Al2NP (space group Pmc21) was studied in DFT (r2SCAN), where its formation energy equals -1.01 eV per atom.
Within r2SCAN+D3(BJ)-ATM, Rb2PdHg2Cl8 (rubidium palladium mercury chloride) (space group C2/m) is found to have a volume of 27.5 Å³ per atom. In experiments on Rb2PdHg2Cl8 (C2/m), the volume is 27.85 Å³/atom (diffraction).
Within AM05, Hf2Cu2Si2AsP (space group P4mm) is found to have a formation energy of -0.69 eV per atom.
As3BN4 (space group P-43m) (cell parameters taken from In3BN4) was studied in DFT-PBEsol, where its lowest optical phonon at the zone centre (negative if imaginary) equals -209.9 cm⁻¹.
Within DFT-PBEsol, InScAl3N5 (indium scandium aluminum nitride) (space group R3m) (uniaxially strained by +2.4% along [0001], zero transverse strain) is found to have a static dielectric constant of 11.1.
Within evGW@r2SCAN, Bi2TeO6 (space group Ccce) is found to have a computed smallest direct gap of 3.636 eV.
Within SCAN+rVV10, the Hf-W-Cr compound Hf4WCr (space group P4/mmm) is found to have a density of states within about 0.2 eV of the Fermi level of 1.309 states/eV per atom, a spin polarisation near the Fermi level of -0.33 % and a largest spin moment on one atom of 3.067 μB.
BaPtZn2Si (barium platinum zinc silicide) (space group I4mm) was studied in HSEsol, where its volume equals 20.2 Å³ per atom.
Within DFT-PBEsol, Fr3HF2 (space group P-3m1) is found to have a static dielectric constant of 11.3.
Within DFT-PBEsol, ZrTi3N4O2 (space group Amm2) (remark: doubtful: it relaxed to a cell whose proportions differ from the given one's by over 8%) is found to have a mean electronic relative permittivity of 8.265 and a long-wavelength refractive index (mean over directions) of 2.875.
MgZnCd2Te4 (magnesium zinc cadmium telluride) (space group Cm) was studied in rSCAN (remark: doubtful: it includes the strain energy of another functional's geometry), where its formation energy equals -0.67 eV per atom.
Within DFT-PBEsol, Na2CaCl4 (sodium calcium chloride) (space group C2/m) (remark: without LO-TO splitting) is found to have a highest zone-center phonon of 265 cm⁻¹.